Task: estimate the SevenNet-l3i5 (machine-learned potential) result for In2Ga2SeTe3 (space group Fmm2).
Answer: min. optical phonon freq. at Γ (imag. as negative) -25.16 cm⁻¹

In the lab, SiC (P3m1) shows a volume of 10.35 Å³/atom (diffraction).
Task: estimate the r²SCAN+D3(BJ) result for 15R-SiC.
Answer: volume 10.2 Å³ per atom